GeSSe, 2D slab, biaxially strained in plane by +2% by GGA-PBEsol → E_strain 7.379 meV per atom, mean normal membrane stress (tension positive) 1.932 N/m
fluorite-type In2Pt, (001) in-plane biaxial strain of -2% by PET-OMat-S (machine-learned potential) → average volume per atom 22 A^3/atom [expt.: unstrained In2Pt (Fm-3m): volume 21.37 Å³/atom (diffraction)]
Ga4PAs3 (P3m1, trigonal), pressure: 4.5 GPa by PW91 → directionally averaged hole effective mass (harmonic mean) 0.137 mₑ
Li2GeTeO6 (R3, rhombohedral), (11-20)-plane biaxial strain: -1.5%, cell clamped out of plane by GLLB-SC → m_e* 0.56 mₑ
AlFeLa2O6 (Fm-3m, cubic) by LDA → largest local magnetic moment (spin contribution) 0.861 μ_B
Ge5C7 (Cm), at 6 GPa by GGA-PBEsol → density of electronic states g(E) within roughly 0.4 eV on either side of the Fermi level 0.152 states/eV per atom
MoTiSr2S6 (I4/m, tetragonal) by PW91 → density of electronic states g(E) within roughly 0.2 eV on either side of the Fermi level 0.443 states/eV per atom, spin polarization ratio near the Fermi energy 30.14 %, largest local magnetic moment (spin contribution) 0.827 μ_B
GaScN2 (P4/mmm, tetragonal), uniaxial [100] strain of -2.4% by GGA-PBEsol → average volume per atom 10 A^3/atom